Within HSE06, Na<sub>4</sub>GeSe<sub>4</sub>·14H<sub>2</sub>O (C2) is found to have a theoretical smallest direct band-gap energy E<sub>g</sub>,dir of 3.46 eV and a bandgap calculated with spin–orbit coupling (SOC) of 3.38 eV.
AgOF (P-1) was studied in HSE06, where its theoretical smallest direct band-gap energy E<sub>g</sub>,dir equals 2.05 eV.
Within HSE06, C<sub>14</sub>H<sub>11</sub>KO<sub>4</sub> (C2/c) is found to have a theoretical smallest direct band-gap energy E<sub>g</sub>,dir of 4.70 eV and a bandgap calculated with spin–orbit coupling (SOC) of 4.46 eV.
Within HSE06, Bi<sub>2</sub>CdHfO<sub>6</sub> (R3) is found to have a theoretical smallest direct band-gap energy E<sub>g</sub>,dir of 4.32 eV, a bandgap calculated with spin–orbit coupling (SOC) of 3.64 eV and a theoretical lowest direct energy gap with spin–orbit effects of 3.77 eV.
RbSrBeBr5 (C2/c) was studied in HSE06, where its theoretical smallest direct band-gap energy E<sub>g</sub>,dir equals 5.73 eV and its bandgap calculated with spin–orbit coupling (SOC) equals 5.63 eV.
Ba<sub>2</sub>ZnZrS<sub>5</sub> (Cmc2<sub>1</sub>) was studied in HSE06, where its theoretical smallest direct band-gap energy E<sub>g</sub>,dir equals 1.88 eV and its bandgap calculated with spin–orbit coupling (SOC) equals 1.80 eV.
NaLi<sub>3</sub>Pb<sub>2</sub>O<sub>6</sub> (C2/m) was studied in HSE06, where its theoretical smallest direct band-gap energy E<sub>g</sub>,dir equals 2.98 eV, its bandgap calculated with spin–orbit coupling (SOC) equals 2.86 eV and its theoretical lowest direct energy gap with spin–orbit effects equals 2.98 eV.
BaNiPdO<sub>4</sub> (Imma) was studied in HSE06, where its theoretical smallest direct band-gap energy E<sub>g</sub>,dir equals 2.31 eV.
Within HSE06, PdTeSe<sub>3</sub> (P-1) is found to have a theoretical smallest direct band-gap energy E<sub>g</sub>,dir of 0.58 eV, a bandgap calculated with spin–orbit coupling (SOC) of 0.58 eV and a theoretical lowest direct energy gap with spin–orbit effects of 0.58 eV.
Within HSE06, NaTaVO<sub>5</sub> (C2/c) is found to have a theoretical smallest direct band-gap energy E<sub>g</sub>,dir of 2.42 eV and a bandgap calculated with spin–orbit coupling (SOC) of 2.29 eV.
Within HSE06, LiGa<sub>2</sub>NbO<sub>6</sub> (C2/c) is found to have a theoretical smallest direct band-gap energy E<sub>g</sub>,dir of 4.93 eV and a bandgap calculated with spin–orbit coupling (SOC) of 4.93 eV.
In2GeTe6 (C2/c) was studied in r²SCAN+rVV10, where its theoretical smallest direct band-gap energy E<sub>g</sub>,dir equals 1.00 eV and its bandgap calculated with spin–orbit coupling (SOC) equals 0.91 eV.
Within HSE06, cobaltous carbonate (CoCO<sub>3</sub>) (Pnma) is found to have a theoretical smallest direct band-gap energy E<sub>g</sub>,dir of 4.78 eV.
Within r²SCAN+rVV10, Ra3MnThS6 (R-3c) is found to have a theoretical smallest direct band-gap energy E<sub>g</sub>,dir of 1.90 eV and a bandgap calculated with spin–orbit coupling (SOC) of 1.87 eV.
Within HSE06, SrAl2O4 (C2) is found to have a theoretical smallest direct band-gap energy E<sub>g</sub>,dir of 6.05 eV and a bandgap calculated with spin–orbit coupling (SOC) of 5.89 eV. In the lab, SrAl2O4 (P21) shows an optical gap of 6.5 eV (onset of fundamental absorption in VUV spectra).
Ba<sub>2</sub>SrF<sub>6</sub> (Immm) was studied in HSE06, where its theoretical smallest direct band-gap energy E<sub>g</sub>,dir equals 8.77 eV and its bandgap calculated with spin–orbit coupling (SOC) equals 8.73 eV.
Li<sub>2</sub>PbUSe<sub>4</sub> (P2/m) was studied in r2SCAN, where its theoretical smallest direct band-gap energy E<sub>g</sub>,dir equals 0.80 eV.
Rb<sub>2</sub>Ni(CO<sub>3</sub>)<sub>2</sub> (R-3m) was studied in r²SCAN+U, where its theoretical smallest direct band-gap energy E<sub>g</sub>,dir equals 3.34 eV.
Within r2SCAN, HoErCF<sub>2</sub> (P3m1) (remark: 4f levels left out) is found to have a theoretical smallest direct band-gap energy E<sub>g</sub>,dir of 1.61 eV.
Within HSE06, antimony thiophosphate (SbPS<sub>4</sub>) (P2<sub>1</sub>/m) is found to have a theoretical smallest direct band-gap energy E<sub>g</sub>,dir of 2.20 eV, a bandgap calculated with spin–orbit coupling (SOC) of 1.97 eV and a theoretical lowest direct energy gap with spin–orbit effects of 2.11 eV.
Na<sub>3</sub>P<sub>4</sub> (R-3c) was studied in HSE06, where its theoretical smallest direct band-gap energy E<sub>g</sub>,dir equals 2.25 eV and its bandgap calculated with spin–orbit coupling (SOC) equals 2.08 eV.
Within HSE06, CuMn2(PO4)3 (P-1) is found to have a theoretical smallest direct band-gap energy E<sub>g</sub>,dir of 2.60 eV.
Sr2TeAt2 (P-3m1) was studied in HSE06, where its theoretical smallest direct band-gap energy E<sub>g</sub>,dir equals 3.71 eV, its bandgap calculated with spin–orbit coupling (SOC) equals 2.58 eV and its theoretical lowest direct energy gap with spin–orbit effects equals 3.01 eV.
NaTlZrF<sub>6</sub> (P-31c) was studied in r2SCAN, where its theoretical smallest direct band-gap energy E<sub>g</sub>,dir equals 5.97 eV and its bandgap calculated with spin–orbit coupling (SOC) equals 5.67 eV.